crystal & symmetry & measured & method & volume [Å³/atom] \\
\hline
cubic In2Ge2O7 & Fd-3m, #227 & In2Ge2O7 (C2/m): volume 12.73 Å³/atom (300 K, diffraction) & r2SCAN+rVV10 & 10.4 \\
rhombohedral NaBiO3 (sodium bismuth oxide) & R3c, #161 & NaBiO3 (R-3): volume 14.30 Å³/atom (diffraction) & r2SCAN meta-GGA & 13.2 \\